First-principles data

[rVV10] WNbSe4 [P-6m2, no. 187], Mo_W center, 1 in 4: lattice parameter along the a axis = 3.428 Å, unit-cell edge length c = 13.04 Å, mean distance between the dopant and its 6 nearest neighbours = 2.589 Å, lattice volume change on a per-atom basis = 0.021 %
[r2SCAN] rock-salt magnesium sulfide [Fm-3m, no. 225], As_S center, 3.7% As: lattice parameter along the a axis = 5.217 Å, mean distance between the dopant and its 6 nearest neighbours = 2.665 Å, lattice volume change on a per-atom basis = 0.812 %
[rVV10] TaHf3Se7Te [P3m1, no. 156], Sb_Ta center, 1 in 4: lattice parameter along the a axis = 3.803 Å, unit-cell edge length c = 25.06 Å, mean distance between the dopant and its 6 nearest neighbours = 2.811 Å, lattice volume change on a per-atom basis = 2.092 %
[PBE] AgCoO2 [P63/mmc], Zn substituting for Co, 8.33% Zn: lattice parameter along the a axis = 2.908 Å, unit-cell edge length c = 24.80 Å, mean distance between the dopant and its 6 nearest neighbours = 2.084 Å, lattice volume change on a per-atom basis = 1.054 %
[PBE] AlSc2N3 [P4/nmm, no. 129]: lattice parameter along the a axis = 3.135 Å, unit-cell edge length c = 12.96 Å
[PBE] W2VNb [P2/m, no. 10], Re_W center (next to 4 V and 4 W), 12.5% Re: lattice parameter along the a axis = 5.236 Å, cell parameter along the b axis = 4.474 Å, unit-cell edge length c = 5.484 Å, mean distance between the dopant and its 8 nearest neighbours = 2.733 Å, lattice volume change on a per-atom basis = -0.575 %
[r2SCAN] InAg3 [C2/m, no. 12], Pb_In center, 16.7% Pb: lattice parameter along the a axis = 12.51 Å, cell parameter along the b axis = 3.094 Å, unit-cell edge length c = 10.02 Å, mean distance between the dopant and its 12 nearest neighbours = 3.119 Å, lattice volume change on a per-atom basis = 1.582 %
[PBE] ordered Sn0.2Si0.8C [R3m, no. 160], Ga_Si center (site 2 of 4), 1 in 12: lattice parameter along the a axis = 3.199 Å, unit-cell edge length c = 39.70 Å, mean distance between the dopant and its 4 nearest neighbours = 2.057 Å, lattice volume change on a per-atom basis = 1.080 %
[PBEsol] nitratine (sodium nitrate) [R-3c, no. 167], Ge_N center, 25% Ge: lattice parameter along the a axis = 5.181 Å, unit-cell edge length c = 16.84 Å, mean distance between the dopant and its 3 nearest neighbours = 1.705 Å, lattice volume change on a per-atom basis = 4.318 %
[PBE] manganese dioxide [P42nm, no. 102], N_O center, 1 in 24: lattice parameter along the a axis = 4.446 Å, unit-cell edge length c = 2.862 Å, mean distance between the dopant and its 3 nearest neighbours = 1.866 Å, lattice volume change on a per-atom basis = 0.044 %
[r2SCAN] ordered Mg0.5Zn0.5O [P3m1, no. 156], N_O center (next to 1 Mg and 3 Zn), 8.33% N: lattice parameter along the a axis = 3.285 Å, unit-cell edge length c = 5.079 Å, mean distance between the dopant and its 4 nearest neighbours = 1.998 Å, lattice volume change on a per-atom basis = 0.479 %
[PBE] CdSe [Fm-3m]: lattice parameter along the a axis = 5.742 Å, density = 6.713 g/cm^3, mean distance to the closest neighbouring atom = 2.871 Å, average distance from Cd to its 6 nearest neighbors = 2.871 Å; vs expt.: CdSe (P63mc): density 5.66 g/cm³
[PBE] Ga2InP2As [Imm2, no. 44]: lattice parameter along the a axis = 4.036 Å, cell parameter along the b axis = 12.18 Å, unit-cell edge length c = 5.739 Å, density = 4.606 g/cm^3, mean distance to the closest neighbouring atom = 2.435 Å, minimum distance between any two atoms = 2.388 Å
[PBE] Pd2CoHf3Ge3 [Amm2, no. 38]: lattice parameter along the a axis = 3.863 Å, cell parameter along the b axis = 11.78 Å, unit-cell edge length c = 6.539 Å, density = 11.44 g/cm^3, mean distance to the closest neighbouring atom = 2.565 Å, minimum distance between any two atoms = 2.434 Å
[PBEsol] ordered In0.375Al0.625Sb [Pm, no. 6]: lattice parameter along the a axis = 7.699 Å, cell parameter along the b axis = 4.464 Å, unit-cell edge length c = 14.77 Å
[r2SCAN] ScCu2AlO4 [P-3m1]: lattice parameter along the a axis = 3.029 Å, unit-cell edge length c = 11.39 Å
[r2SCAN] ordered Zr0.2Ti0.8N [R-3m, no. 166], O_N center (site 1 of 3), 1 in 20: lattice parameter along the a axis = 3.049 Å, unit-cell edge length c = 37.32 Å, mean distance between the dopant and its 6 nearest neighbours = 2.217 Å, lattice volume change on a per-atom basis = 0.226 %
[PBEsol] delta′-niobium nitride [P63/mmc, no. 194]: lattice parameter along the a axis = 2.958 Å, unit-cell edge length c = 5.504 Å; vs expt.: a = 2.968, c = 5.549 Å (δ', anti-NiAs type, 298 K)
[PBEsol] ordered In0.5Ga0.5N [R-3m, no. 166]: lattice parameter along the a axis = 3.136 Å, unit-cell edge length c = 15.44 Å, density = 8.050 g/cm^3, mean distance to the closest neighbouring atom = 2.188 Å, minimum distance between any two atoms = 2.152 Å
[PBE+D3(BJ)] lanthanum tritelluride [Cmcm, no. 63]: lattice parameter along the a axis = 4.385 Å, cell parameter along the b axis = 26.04 Å, unit-cell edge length c = 4.362 Å, density = 6.958 g/cm^3, mean distance to the closest neighbouring atom = 3.161 Å, average spacing between adjacent layers = 13.02 Å; vs expt.: a = 4.392, b = 26.245, c = 4.417 Å (powder XRD, on the paper's own axes), density 6.88 g/cm³ (orthorhombic (pseudotetragonal))
[PBE] VTaC2 [Pmm2, no. 25]: lattice parameter along the a axis = 2.795 Å, cell parameter along the b axis = 2.971 Å, unit-cell edge length c = 5.094 Å, density = 10.05 g/cm^3, mean distance to the closest neighbouring atom = 2.182 Å, average distance from C to its 6 nearest neighbors = 2.206 Å
[PBEsol] Si3C [P-4m2], P substituting for Si (next to 4 Si), under +1.2% of biaxial strain in the (001) plane, 16.7% P: lattice parameter along the a axis = 3.454 Å, unit-cell edge length c = 4.850 Å, mean distance between the dopant and its 4 nearest neighbours = 2.264 Å, lattice volume change on a per-atom basis = -2.420 %
[PBEsol] AlScY6N8 [C2/m, no. 12], C_N center (site 3 of 4), 6.25% C: lattice parameter along the a axis = 21.87 Å, cell parameter along the b axis = 3.339 Å, unit-cell edge length c = 5.893 Å, mean distance between the dopant and its 6 nearest neighbours = 2.394 Å, lattice volume change on a per-atom basis = 1.244 %
[PBEsol] FeCo [R-3m, no. 166]: lattice parameter along the a axis = 2.490 Å, unit-cell edge length c = 12.15 Å, density = 8.762 g/cm^3, mean distance to the closest neighbouring atom = 2.484 Å, minimum distance between any two atoms = 2.484 Å; vs expt.: FeCo (wairauite, Pm-3m): density 8.23 g/cm³ (calculated from X-ray cell)